First-principles data

GGA-PBEsol gives AlNbC2 (P-6m2) a mean atomic volume of 10.6 Å³ per atom.
rSCAN gives AsGa (+1.2% axial strain in the [110] direction) a mean atomic volume of 23.1 Å³ per atom. As measured, unstrained AsGa (F-43m) has a volume of 22.59 Å³/atom (diffraction).
WC predicts that zincblende AlP (F-43m, #216) has a mean atomic volume of 20.7 Å³ per atom.
GGA-PBEsol predicts that Al2BP3 (P3m1, #156) has a mean atomic volume of 17.4 Å³ per atom.
GGA-PBEsol gives B2 RuSc (Pm-3m, #221) a mean atomic volume of 15.9 Å³ per atom. Experimentally, it has a volume of 16.43 Å³/atom (diffraction).
GGA-PBEsol predicts that Au2Lu (Fd-3m, #227) has a mean atomic volume of 19.8 Å³ per atom.
GGA-PBEsol predicts that HgSe2Zn (R3m, #160) has a mean atomic volume of 25.6 Å³ per atom.
GFN1-xTB (tight binding) predicts that zinc-blende InAs (F-43m) (at 4.5 GPa) has a mean atomic volume of 26.2 Å³ per atom. Measurements on InAs (F-43m) at ambient pressure find a volume of 27.79 Å³/atom (diffraction).
AM05 predicts that α-H2Mg (-0.5% axial strain in the [110] direction) has a mean atomic volume of 10.1 Å³ per atom. Experiment gives unstrained H2Mg (P42/mnm) a volume of 10.27 Å³/atom (diffraction).
PET-OMAD-S (machine-learned potential) predicts that K5Na3S4 (P-43m, #215) has a mean atomic volume of 29.4 Å³ per atom.
PW91 gives In3W (Fm-3m, #225) a mean atomic volume of 21.6 Å³ per atom.
PET-MAD-S 1.6 (machine-learned potential) predicts that MoN3Nb2 (P-6m2, #187) has a mean atomic volume of 10.6 Å³ per atom.
PET-OMat-S (machine-learned potential) predicts that GaN2Sc (P3m1, #156) has a mean atomic volume of 13.2 Å³ per atom.
GGA-PBEsol predicts that GaN3Sc2 (Immm, #71) has a mean atomic volume of 10.6 Å³ per atom.
r²SCAN+D3(BJ) predicts that Al2GaP3 (I-4m2, #119) has a mean atomic volume of 20.3 Å³ per atom.
PET-OMAD-S (machine-learned potential) predicts that CN3Ti4 (P4/mmm, #123) has a mean atomic volume of 9.4 Å³ per atom.
MACE-MPA-0 (machine-learned potential) gives 4H-Ag (P63/mmc) (at 7.5 GPa) a mean atomic volume of 16.8 Å³ per atom. Experimentally, Ag (P63/mmc) at ambient pressure has a volume of 18.04 Å³/atom (diffraction).
PET-OMAD-S (machine-learned potential) predicts that Sc4As3P (Pm-3m) has a mean atomic volume of 19.4 Å³ per atom.
GGA-PBE predicts that C4TiZr3 (Pm-3m, #221) has a mean atomic volume of 12.4 Å³ per atom.
GGA-PBEsol gives KNa2Sb (Fm-3m) a mean atomic volume of 28.4 Å³ per atom.
GGA-PBE gives Li2CaPbO4 (I-42m) a mean atomic volume of 13.0 Å³ per atom.
r²SCAN gives Ag3Al (Fm-3m, #225) a mean atomic volume of 16.7 Å³ per atom.
optB88-vdW gives GeSSeSn (R3m, #160) (+1.5% isotropic strain within the (0001) plane) a mean atomic volume of 24.8 Å³ per atom.
PET-OMAD-S (machine-learned potential) gives CrW (Pm-3m, #221) a mean atomic volume of 13.5 Å³ per atom.
PET-OMAD-S (machine-learned potential) predicts that Ca2SeS (P4/mmm) has a mean atomic volume of 23.8 Å³ per atom.
r²SCAN+SOC gives AlN2W (P3m1, #156) a mean atomic volume of 11.1 Å³ per atom.
PET-OMAD-S (machine-learned potential) predicts that BeRh (Pm-3m) has a mean atomic volume of 10.4 Å³ per atom.
GGA-PBEsol predicts that B2 AlNi has a mean atomic volume of 11.7 Å³ per atom. In the lab, AlNi (Pm-3m) shows a volume of 11.96 Å³/atom (diffraction).
GGA-PBE gives NaCl-type SY a mean atomic volume of 21.0 Å³ per atom. In the lab, it shows a volume of 20.65 Å³/atom (diffraction).
TPSS predicts that rock-salt SrSe (Fm-3m) has a mean atomic volume of 31.1 Å³ per atom. In the lab, it shows a volume of 30.23 Å³/atom (diffraction).
r²SCAN predicts that ε-H2Hf (-0.8% isotropic strain within the (001) plane) has a mean atomic volume of 8.6 Å³ per atom. In the lab, unstrained H2Hf (I4/mmm) shows a volume of 8.77 Å³/atom (diffraction).
SevenNet-0 (machine-learned potential) predicts that C2NbSi (P-4m2, #115) has a mean atomic volume of 12.4 Å³ per atom.